Computed values

DFT-PBEsol run on ZrLiGe in I4/mmm, No. 139 finished: calculated band-gap energy = 0.0 eV
HSE06+D3 run on C6H18BGaO in P21/c, at 0.5 GPa finished: calculated band-gap energy = 7.0 eV
B3PW91 run on GaS in R-3m, +2.4% uniaxial strain along [11-20] finished: calculated band-gap energy = 2.7 eV; vs lab value: GaS (3-layer polytype, R-3m): band gap 2.55 eV (film, room-temperature photoluminescence)
r²SCAN+rVV10 run on LaYO2Te in I4mm, -2.4% biaxial strain in the (001) plane, other dimensions held finished: calculated band-gap energy = 2.1 eV
PBEsol+U run on Gd2AgZn in P4/mmm, No. 123 finished: calculated band-gap energy = 0.0 eV
DFT-HSE06 run on H-type La2Si2O7 in P-1, No. 2, +1.6% uniaxial strain along [010], other dimensions held finished: calculated band-gap energy = 6.8 eV
DD-RSH-CAM run on Bi2LaGaO6 in R3, No. 146 finished: calculated band-gap energy = 4.7 eV
DFT-r2SCAN run on Zr2Al3 in Cmcm finished: calculated band-gap energy = 0.0 eV